Computed values

When zinc telluride [P6$_{4}$22, hexagonal] is calculated with PBEsol, the calculated E$_{g}$ is 0.5 eV. Experiment gives ZnTe (F-43m) a band gap of 2.39 eV (2 K). When Mg3CdO4 [P-43m] is calculated with HSE06, the calculated E$_{g}$ is 3.4 eV. When Ga$_{3}$Fe$_{4}$ [I4/mmm, tetragonal] (lattice fixed to that of Fe$_{4}$Al$_{3}$) is calculated with PBEsol+DMFT, the calculated E$_{g}$ is 0.0 eV. When W$_{3}$VCN$_{3}$ [P3m1, trigonal] is calculated with HSE06, the calculated E$_{g}$ is 0.0 eV. We ran WC+SOC on Al$_{5}$Hf [Cmmm, orthorhombic] (+1% uniaxial deformation along [001]) and found that its calculated E$_{g}$ is 0.0 eV. When rhombohedral Zn2HfSnO6 [R3] is calculated with HLE16, the calculated E$_{g}$ is 3.7 eV. When PtRb$_{2}$Se$_{2}$ [Immm, orthorhombic] ((100) biaxial strain, ε = +3.6%) is calculated with HSE06, the calculated E$_{g}$ is 2.0 eV. When Ni$_{6}$Ge$_{2}$Si [P$\bar{6}$2m, hexagonal] ((0001) biaxial strain, ε = +2%) is calculated with HSE06, the calculated E$_{g}$ is 0.0 eV. We ran rVV10 on GeVTe$_{3}$ [R$\bar{3}$, rhombohedral] and found that its calculated E$_{g}$ is 0.0 eV. When HfLu$_{2}$MgO$_{6}$ [R$\bar{3}$, rhombohedral] is calculated with LDA, the calculated E$_{g}$ is 4.2 eV. We ran LDA (VWN) on AlCdSbTe [R3m, rhombohedral] (lattice fixed to that of ZnAlSbTe) and found that its calculated E$_{g}$ is 1.3 eV. We ran HSE06 on monoclinic Mg3SOSe [Cc] and found that its calculated E$_{g}$ is 2.7 eV. When LiCsTeBr$_{4}$Cl$_{2}$ [C2, monoclinic] is calculated with HSE06, the calculated E$_{g}$ is 3.4 eV. When ZrRb$_{2}$Cl$_{2}$Br$_{4}$ [C2/m, monoclinic] (-2% uniaxial deformation along [010]) is calculated with HSE06, the calculated E$_{g}$ is 4.0 eV. We ran r2SCAN on Sc3ZrN4 [Cmmm] (on the lattice of Sc3TiN4) and found that its calculated E$_{g}$ is 0.0 eV. We ran HSE06 on B2AsP [P3m1] (2 + 2 superlattice) and found that its calculated E$_{g}$ is 1.6 eV. When CuBC4N4 [P-43m] is calculated with HSE06, the calculated E$_{g}$ is 4.8 eV. We ran optB88-vdW on Pt$_{3}$PdCa$_{2}$ [R$\bar{3}$m, rhombohedral] and found that its calculated E$_{g}$ is 0.0 eV. When PbSi$_{4}$C$_{5}$ [Imm2, orthorhombic] is calculated with PBEsol, the calculated E$_{g}$ is 0.7 eV. We ran HISS on Na$_{2}$GeBr$_{2}$Cl$_{2}$ [Cmmm, orthorhombic] and found that its calculated E$_{g}$ is 4.0 eV. When Ga$_{3}$InP$_{3}$As [Amm2, orthorhombic] (+0.5% uniaxial deformation along [001]) is calculated with HSE06, the calculated E$_{g}$ is 1.7 eV. We ran LAK on AlIn$_{2}$Zr [I$\bar{4}$m2, tetragonal] and found that its calculated E$_{g}$ is 0.0 eV. When ZnCoPtZr [I$\bar{4}$m2, tetragonal] is calculated with HSE06, the calculated E$_{g}$ is 0.0 eV. We ran HSE06 on Al$_{2}$Cu$_{3}$Ag$_{2}$ [C2/m, monoclinic] (-1% uniaxial deformation along [001]) and found that its calculated E$_{g}$ is 0.0 eV.